First-principles data

According to DFT-r2SCAN, tetragonal GdSnN (P4/nmm) (at a pressure of 2 GPa) has a net magnetization of 2.19 μB per atom.
According to DFT-r2SCAN, orthorhombic ScPdAg (Cmcm) (+3% [010]/[100] shear strain) has a min. optical phonon freq. at Γ (imag. as negative) of 58.90 cm⁻¹.
According to WC, tetragonal Ag2AlBO4 (I-4) has a ΔEf of -1.74 eV atom⁻¹.
According to r2SCAN+rVV10, monoclinic Sc6InBi2S3 (C2/m) has a ΔEf of -1.41 eV atom⁻¹.
According to DFT-HSE06, cubic TaTiFe4 (F-43m) (remark: doubtful) has a theoretical band gap of 0.00 eV.
According to PBEsol+U+SOC, normal spinel dizinc stannate (using the Zn2PbO4 cell parameters) (remark: without LO-TO splitting) has an ω_max(Γ) of 634 cm⁻¹. In the lab, unstrained Zn2SnO4 (inverse spinel, Fd-3m) shows a highest zone-centre phonon of 667 cm⁻¹ (ceramic, 300 K, Raman spectroscopy).
According to DFT-r2SCAN, monoclinic ordered CdS0.75Te0.125Se0.125 (Pm) has an effective mass of electrons of 0.14 m_e.
At the DFT-r2SCAN level, MgNaAgSnS4 (I-4) (+2.4% uniaxial strain along [001]) shows a static relative permittivity of 7.2.
According to DFT-r2SCAN, monoclinic MgBe2Te3 (Cc) has an effective mass of electrons of 0.36 m_e.
According to PET-OMat-S (machine-learned potential), rhombohedral ordered In0.2Ga0.8P0.2Sb0.8 (R3m) has a cell volume per atom of 29.4 Å³ per atom.
At the BLYP level, tetragonal ordered LiMg0.5Zn0.5As (P-4m2) shows a min. optical phonon freq. at Γ (imag. as negative) of 105.6 cm⁻¹.
According to SCAN, orthorhombic LiCa2Mg3Au6 (Cmmm) (remark: doubtful: it includes the strain energy of another functional's geometry) has an E_mix (ref. CaMgAu2 and LiMgAu2, both P4/mmm) of 18.49 meV/atom.
At the MN15-L level, VPt3 (Pm-3m) (+1% uniaxial strain along [111]) shows a theoretical band gap of 0.00 eV.
According to DFT-r2SCAN, monoclinic dicalcium diarsenate (C2/m) (using the Ca2Ta2O7 cell parameters) has a min. optical phonon freq. at Γ (imag. as negative) of -60.95 cm⁻¹, an average high-frequency dielectric constant of 2.833 and an orientationally averaged refractive index in the long-wavelength limit of 1.683.
According to r2SCAN+D3(BJ)-ATM, cubic Cs2NaGaBr6 (Fm-3m) has a ΔEf of -1.74 eV atom⁻¹.
At the DFT-PBEsol level, orthorhombic SrCaMgP2 (Cmc21) shows a hole effective mass (harmonic mean over directions) of 0.433 m_e, a GH of 32.00 GPa, a Hill Young's modulus EH of 78.56 GPa, a polycrystalline Poisson's ratio ν (Hill average) of 0.228 and a polycrystalline longitudinal elastic wave velocity vl of 5.557 km s⁻¹.
According to DFT-r2SCAN, TiP-type zirconium monoarsenide (initialized in the P63/mmc phase) has a ΔEf of -1.35 eV atom⁻¹.
At the HSE12s level, tetragonal SnPb5C2 (I-4) shows a theoretical band gap of 0.00 eV.
According to DFT-PBEsol, rhombohedral MgAgF3 (R-3) has a min. optical phonon freq. at Γ (imag. as negative) of 66.83 cm⁻¹, an average high-frequency dielectric constant of 2.637, an orientationally averaged refractive index in the long-wavelength limit of 1.624 and a linear birefringence (e-ray index minus o-ray index) of -0.004.
At the DFT-PBEsol level, orthorhombic Ca2MgBiAs (Cmc21) shows a bulk modulus K of 41 GPa.
At the HSE06+D3(BJ) level, trigonal HfSnS4 (P3m1) (biaxial ε∥ = +1.5%, (0001) plane) shows a theoretical band gap of 1.98 eV.
At the PBEsol+DMFT level, monoclinic Cu2VTeS3 (Cm) shows a max. long-lived d moment (PM state) of 0.106 μB, a maximum instantaneous local moment of a d shell of 1.760 μB and a quasiparticle mass enhancement of 1.019.
According to DFT-HSE06, orthorhombic Rb2NaAgTiSe4 (C222) (at a pressure of 4 GPa) has a theoretical band gap of 2.13 eV.
At the DFT-r2SCAN level, Ir2PtNi (I-4m2) (+1.5% biaxial strain in the (001) plane, other dimensions held) shows a mean nearest-neighbor separation of 2.700 Å, a minimum distance from Ni to its nearest neighbors of 2.700 Å and a d_max from Ni to its first coordination shell of 2.718 Å.